We ran hybrid DFT (HSE06) on PtPdSn4 (#123) and found that its heat of formation is -0.48 eV/atom.

When Ga2SbS4 (I4/m) is calculated with mBEEF (remark: doubtful: a missing or small moment may come from starting with too little spin, or none), the D(E) averaged from about 0.2 eV below to about 0.2 eV above EF is 0.721 states/eV per atom.

We ran DFT (r2SCAN) on orthorhombic NiGe (-1% biaxial strain in the (001) plane) and found that its volume per atom is 13.2 Å³ per atom. Measurements on unstrained NiGe (Pnma) find a volume of 13.40 Å³/atom (diffraction).

When MoCu4Al3 (P4/mmm) is calculated with SevenNet-0 (machine-learned potential), the C44 is 52.03 GPa, the νH is 0.384, the polycrystalline longitudinal elastic wave velocity vl is 5.327 km s⁻¹, the transverse sound velocity vt of the polycrystalline aggregate is 2.310 km s⁻¹ and the θD from elastic constants is 327.6 K.

When LuHBr (#166) (on the lattice of LuHCl) is calculated with rVV10, the D(E) averaged from about 0.2 eV below to about 0.2 eV above EF is 0.124 states/eV per atom.

When PtNO2F6 (#65) is calculated with r2SCAN+D3(BJ), the net magnetization is 0.10 μB per atom.

We ran AM05 on YAu4CuGa2 (P4/mmm) and found that its D(E) averaged from about 0.2 eV below to about 0.2 eV above EF is 0.383 states/eV per atom.

When SbRhF6 (R-3) is calculated with SCAN+rVV10, the volume per atom is 13.7 Å³ per atom.